First-principles data

crystal, symmetry, theory, remark, B_0 [GPa], measured
HgZn4S5 (mercury zinc sulfide), R3m, Stillinger-Weber (force field), -, 80, -
rock-salt PbTe, Fm-3m, PBEsol, -, 45, bulk modulus = 41 GPa (rock-salt)
intermetallic MnRh2Pd2In, Pm, MACE-MPA-0 (machine-learned potential), -, 144, -
Cd5SeTe4, R3m, bond-order (force field), -, 39, -
W2MoCrN4 (tungsten molybdenum chromium nitride), P-3m1, PET-OMAD-S (machine-learned potential), -, 356, -
Mg9ZnCd2O12 (magnesium zinc cadmium oxide), C2/m, MACE-MPA-0 (machine-learned potential), -, 146, -
HfTiBr6Cl2, P2, PET-MAD-S 1.6+D3(BJ) (machine-learned potential), -, 13, -
WMoO4, Cm, r2SCAN+D3(BJ), -, 111, -
KAgO2, P21/c, MACE-MPA-0 (machine-learned potential), -, 51, -
W2HfTiO8 (tungsten hafnium titanium oxide), Pmmm, PET-MAD-S 1.6 (machine-learned potential), -, 245, -
Pb4CdS4Se, Cm, PET-MAD-S 1.6 (machine-learned potential), -, 52, -
In2Al3As4Sb, R3m, PET-MAD-S 1.6 (machine-learned potential), -, 59, -
thorite (thorium silicate), -, PBEsol, -, 176, -
Zr2Se3S, P21, GFN1-xTB (tight binding), -, 51, -
CoNiAl2, Pmm2, PET-OMat-S (machine-learned potential), -, 143, -
In4Sb3P, P-43m, LDA, -, 52, -
Cs4HFI2, Cmmm, BLYP, -, 11, -
In2Al2AsSb3, Amm2, PBEsol, -, 48, -
K4IBr2Cl, I4/mmm, PBEsol, -, 18, -
Li2TaNbO6 (lithium tantalum niobium oxide), R3, CHGNet 0.3.0 (machine-learned potential), -, 99, -
Al4As3P, P-43m, revPBE+D3(BJ), -, 80, -
cubic strontium magnesium tungstate, -, PET-MAD-S 1.6 (machine-learned potential), -, 139, -
intermetallic FeCoTi2, Fm-3m, r2SCAN, doubtful, 151, -
TaNbO5 (tantalum niobium oxide), Pmc21, MACE-MPA-0 (machine-learned potential), doubtful: it relaxed to a cell whose proportions differ from the given one's by over 8%, 36, -
MgIn2TiN4 (magnesium indium titanium nitride), P-6m2, PET-OMAD-S (machine-learned potential), -, 153, -
YSc2AlN4 (yttrium scandium aluminum nitride), P2/m, SevenNet-l3i5 (machine-learned potential), -, 197, -
SrCaAu4O8 (strontium calcium gold oxide), I-4, PBEsol, -, 108, -
CuInSSe, P3m1, PBEsol, -, 62, -
Sb4Se3S3, C2/m, PET-MAD-S 1.6+D3(BJ) (machine-learned potential), -, 36, -
molybdenum diboride, P63/mmc, PBEsol, -, 299, "MoB2 (R-3m): bulk modulus = 296 GPa (powder, synchrotron XRD in diamond anvil cell)"
CaH2, P42/mnm, PBE, -, 39, -
scandium aluminate, R32, SevenNet-l3i5+D3(BJ) (machine-learned potential), -, 204, "ScAlO3 (GdFeO3-type perovskite, Pnma): bulk modulus = 218 GPa (isothermal, from high-pressure compression)"